cubic ZnRbF3, +0.75% shear strain between [110] and [001]
functional: GGA-PBE
calculated lowest direct band-gap energy E_dir: 4.790 eV

α-quartz SiO2 (space group P3221)
functional: HSE06@PBE
calculated lowest direct band-gap energy E_dir: 8.093 eV
experiment: SiO2 (P42/mnm): optical gap = 8.75 eV (single crystal, 290 K, optical absorption threshold)